First-principles data

Compound; Symmetry; Case; Method; Remark; Average volume per atom [A^3/atom]; measured
AlGaP₂; P4̄m2; -0.75% uniaxial strain along [100]; DFT-LDA; -; 20; -
monoclinic HfO2; P21/c; -; PET-OMat-S (machine-learned potential); -; 12; volume = 11.53 Å³/atom (diffraction)
NiO; Fm-3m; -; PET-OMat-S (machine-learned potential); not the ground state; 9; volume = 9.08 Å³/atom (diffraction)
beta1-divanadium hydride; -; -1.5% biaxial strain in the (001) plane; PET-MAD-S 1.6 (machine-learned potential); -; 9; -
InLiO; C2/m; at 8 GPa; PET-OMat-S (machine-learned potential); -; 15; -
monoclinic dicopper tin trisulfide; -; -; DFT-LDA; -; 19; volume = 20.06 Å³/atom (293 K, diffraction)
CoTi2; Fm-3m; -; DFT (PBE); -; 16; CoTi2 (Fd-3m): volume = 12.70 Å³/atom (diffraction)
MnLi₆Cl₈; Fm3̄m; -; MACE-MPA-0 (machine-learned potential); -; 19; -